First-principles data

## (NO2)H4F5 [No. 82]
optB86b-vdW results
volume: 11 Å³/atom

## Na2PtH4 [No. 139]
DFT-r2SCAN results
volume: 13 Å³/atom
experimental value: volume 13.49 Å³/atom (diffraction)

## ordered In0.5Al0.5Cl3 [No. 5]
r2SCAN+rVV10 results
volume: 24 Å³/atom

## CaSiHF7 [No. 8]
r2SCAN+rVV10 results
volume: 12 Å³/atom

## Dy4Pd5Bi4 [P-43m]
DFT-r2SCAN results
volume: 23 Å³/atom

## wurtzite-derived Mg2SbN3
DFT-HSE06 results
volume: 13 Å³/atom

## Lu3Ni4Ir2B3 [No. 5]
DFT-PBE results
volume: 14 Å³/atom

## cubic SrCl2
r2SCAN+D3 results
volume: 28 Å³/atom
experimental value: volume 28.23 Å³/atom (diffraction)

## Y2PSe [No. 141]
DFT-r2SCAN results
volume: 23 Å³/atom

## RbLiCd2Bi2 [P-3m1]
DFT-PBEsol results
volume: 30 Å³/atom

## CaRu2Al2B [P4/mmm]
r2SCAN+rVV10 results
volume: 16 Å³/atom

## TcP2 [No. 58]
DFT-r2SCAN results
volume: 15 Å³/atom